Formula & Space group & Method & Remark & Result & measured \\
\hline
ZrZn11Ga & C2/m & r2SCAN & - & states at the Fermi level per eV per atom of its element (Zr 4d) 1.17; states at the Fermi level per eV per atom of its element (Zn 3d) 0.007; states at the Fermi level per eV per atom of its element (Ga 4s) 0.040; states at the Fermi level per eV per atom of its element (Ga 4p) 0.20 & - \\
NdOF & Pnma & r2SCAN & - & mean Bader basin volume (Nd) 16.0 Å³; mean Bader basin volume (O) 12.8 Å³; mean Bader basin volume (F) 12.9 Å³ & - \\
Nb$_{6}$CoAs$_{2}$ & P-62m & r2SCAN & - & elastic constant (C11) 316 GPa; elastic constant (C12) 159 GPa; elastic constant (C13) 135 GPa; elastic constant (C33) 297 GPa; elastic constant (C44) 79.2 GPa & - \\
RhSnTe$_{4}$ & C2/m & r2SCAN+rVV10 & - & states at the Fermi level per eV per atom of its element (Rh 4d) 0.29; states at the Fermi level per eV per atom of its element (Sn 5s) 0.018; states at the Fermi level per eV per atom of its element (Sn 5p) 0.074; states at the Fermi level per eV per atom of its element (Te 5s) 0.010; states at the Fermi level per eV per atom of its element (Te 5p) 0.59 & - \\
RbNa$_{2}$NiO$_{2}$ & I4/mmm & r2SCAN & - & energy above hull 21 meV/atom; cohesive energy 3.40 eV/atom; density 3.65 g/cm³ & - \\
Ba2Sr2Bi2S & I4/mmm & r2SCAN+rVV10 shifted to the HSE06 gap & - & calculated onset above band gap 0.12 eV; onset of direct absorption at 10 per μm 1.81 eV; direct absorption at 589 nm 20 per μm; efficiency of an ideal solar cell 0.5 μm thick by direct absorption 28.6 % & - \\
InSn$_{2}$GeTe$_{4}$ & P2/m & r2SCAN+rVV10 & - & elastic constant (C11) 80.9 GPa; elastic constant (C12) 29.4 GPa; elastic constant (C13) 37.1 GPa; elastic constant (C22) 78.0 GPa; elastic constant (C23) 40.5 GPa; elastic constant (C33) 69.6 GPa & - \\
FrMgAlF$_{6}$ & Imma & r2SCAN & - & formation energy -3.74 eV/atom & - \\
CaLaAu3 & Cmcm & r2SCAN & - & shear modulus 13.2 GPa; Young's modulus 37.3 GPa; Poisson ratio 0.41; density 10.3 g/cm³; hydrostatic bulk modulus 62.6 GPa; universal anisotropy index 3.1 & - \\
CeSeF & P4/nmm & r2SCAN & - & volume 20.1 Å³/atom & - \\
LaAc3N4 & Cmmm & HSE06 & - & calculated band gap 0.53 eV & - \\
Ca$_{2}$Mn$_{2}$O$_{5}$ & Cm & r2SCAN+U & - & states at the Fermi level 0.066 per eV per atom & - \\
KTbHgBr$_{6}$ & P-31c & r2SCAN+rVV10 & - & volume 34.7 Å³/atom & - \\
ZrCoAs$_{2}$ & P4/nmm & r2SCAN & - & electrons per atom (filled shells, As 4p) 3.6; band centre from the Fermi level (filled shells, As 4p) -4.46 eV & - \\
LaIrGe2Si & I4mm & r2SCAN & - & states at Fermi level with spin-orbit coupling 0.30 per eV per atom & - \\
Sr$_{2}$ScGeSe$_{5}$ & Cmc2$_{1}$ & r2SCAN+rVV10 & - & plasma frequency 1.94 eV; rms Fermi velocity 7.87 ×10⁵ m/s; resistivity times mean free path 105 ×10⁻¹⁶ Ω m²; lowest plasma frequency 0.07 eV; highest plasma frequency 3.34 eV; resistivity times mean free path along best axis 35.4 ×10⁻¹⁶ Ω m² & - \\
CaAl$_{2}$Si$_{2}$ & P6$_{3}$/mmc & r2SCAN & - & plasma frequency 2.06 eV; rms Fermi velocity 4.78 ×10⁵ m/s; resistivity times mean free path 59.7 ×10⁻¹⁶ Ω m²; lowest plasma frequency 1.95 eV; highest plasma frequency 2.27 eV; resistivity times mean free path along best axis 48.9 ×10⁻¹⁶ Ω m² & - \\
Sr2TbRuO6 & P21/c & r2SCAN & - & electrons per atom (filled shells, Tb 5d) 1.4; band centre from the valence band top (filled shells, Tb 5d) -3.04 eV; electrons per atom (filled shells, Ru 4d) 5.5; band centre from the valence band top (filled shells, Ru 4d) -4.15 eV; electrons per atom (filled shells, O 2p) 5.0; band centre from the valence band top (filled shells, O 2p) -2.48 eV & - \\
Nb$_{2}$MoSn & P4$_{2}$/mmc & r2SCAN & - & nearest neighbours (Nb–Nb) 2.60 Å; nearest neighbours (Mo–Mo) 2.62 Å; nearest neighbours (Nb–Sn) 2.92 Å & - \\
Ca$_{2}$Ru$_{2}$Ge$_{2}$C & C2/m & r2SCAN & - & wavelength (dip in reflectance) 600 nm; reflectance (dip in reflectance) 42 % & - \\
Na$_{2}$LiTiF$_{6}$ & P2$_{1}$/c & r2SCAN+U & - & electrons per atom (filled shells, Ti 3d) 2.0; band centre from the valence band top (filled shells, Ti 3d) -3.75 eV; electrons per atom (filled shells, F 2p) 5.7; band centre from the valence band top (filled shells, F 2p) -5.67 eV & - \\
Pr(NO$_{3}$)$_{3}$·6H$_{2}$O & P-1 & r2SCAN+rVV10 & - & volume 9.7 Å³/atom & volume = 10.11 Å³/atom (100 K, diffraction) \\
K$_{2}$LaPmTe$_{4}$ & P2/m & HSE06 & 4f levels left out & calculated band gap 2.01 eV & - \\
NaAgBr$_{4}$ & P2$_{1}$/c & r2SCAN+rVV10 shifted to the HSE06 gap & - & calculated onset above band gap 0.22 eV; onset of direct absorption at 10 per μm 1.66 eV; direct absorption at 589 nm 57 per μm; efficiency of an ideal solar cell 0.5 μm thick by direct absorption 27.3 % & - \\
NiRuGa$_{2}$ & P4/mmm & r2SCAN & - & shear modulus 89.6 GPa; Young's modulus 234 GPa; Poisson ratio 0.31; density 9.73 g/cm³; hydrostatic bulk modulus 203 GPa; universal anisotropy index 0.38 & - \\
triclinic C₁₄H₂₈CoNa₂O₂₀ & P1̄ & r2SCAN+U+rVV10 & - & elastic constant (C45) 4.5 GPa; elastic constant (C46) -1.4 GPa; elastic constant (C56) -0.5 GPa & - \\
In$_{2}$ZrNb$_{2}$S$_{6}$ & R32 & r2SCAN+rVV10 & - & states at the Fermi level per eV per atom of its element (In 5s) 0.045; states at the Fermi level per eV per atom of its element (In 5p) 0.083; states at the Fermi level per eV per atom of its element (Zr 4d) 1.14; states at the Fermi level per eV per atom of its element (Nb 4d) 1.24; states at the Fermi level per eV per atom of its element (S 3p) 0.11 & - \\
C10H13AgO2S2 & P-1 & r2SCAN+rVV10 & - & gap slope with pressure -166 meV/GPa; calculated gap slope with log volume 1.81 eV; calculated least direct gap slope with log volume 1.87 eV; hydrostatic bulk modulus 11.0 GPa & - \\
Ca$_{4}$Ag$_{2}$Au$_{5}$ & P2/m & r2SCAN & - & permittivity at 633 nm (ε1) -8.0; permittivity at 633 nm (ε2) 12 & - \\
ScFeRh$_{2}$Sb$_{2}$ & Pmn2$_{1}$ & r2SCAN & - & electrons per atom (filled shells, Sb 5s) 1.6; band centre from the Fermi level (filled shells, Sb 5s) -10.02 eV; electrons per atom (filled shells, Sb 5p) 3.6; band centre from the Fermi level (filled shells, Sb 5p) -3.50 eV & - \\
CaSn(PO$_{4}$)$_{2}$ & C2/c & HSE06 & - & calculated least direct gap 5.84 eV; calculated band gap with spin-orbit coupling 5.63 eV; calculated least direct gap with spin-orbit coupling 5.84 eV & - \\
Y2IrPdAl4 & Amm2 & r2SCAN & - & resistivity times mean free path along worst axis 22.7 ×10⁻¹⁶ Ω m² & - \\